First-principles data

With PBEsol, we obtain for HCoOCl (P63mc) (parallel spin configuration) a maximum site-projected spin moment of 2.560 μB.
Calculations on CsSn2Br5 (I4/mcm) (under uniaxial strain of +1.5% in the [110] direction) with r2SCAN yield a volume per atom of 36.1 Å³/atom. Experiment gives unstrained CsSn2Br5 (I4/mcm) a volume of 34.36 Å³/atom (diffraction).
With GFN1-xTB (tight binding), we obtain for WCo3Si5 (I-4m2) (+0.8% biaxial strain parallel to (001)) a total energy per atom referenced to zero strain of 1.007 meV per atom and a mean in-plane stress (negative in compression) of 1.468 GPa.
With PBEsol, we obtain for ZnGa2HfO6 (P-6m2) a density of electronic states g(E) within roughly 0.2 eV on either side of the Fermi level of 0.111 states/eV per atom.
With LDA, we obtain for Si3W2C2N3 (R3m) (at 16 GPa) a density of electronic states g(E) within roughly 0.2 eV on either side of the Fermi level of 0.209 states/eV per atom.
Calculations on Pt2CoNiGe2 (P-4m2) (with the lattice vectors of Pt2NiPdGe2) with LDA yield a calculated band gap of 0.00 eV.
With vdW-DF3-opt2, we obtain for BaLaTi2C5 (P4/mmm) a volume per atom of 15.6 Å³/atom.
With r2SCAN+rVV10, we obtain for C7H7NO2Se4 (P21/c) (with the lattice vectors of C7H7NO2S4) a hole eff. mass (directional harmonic avg.) of 2.529 mₑ.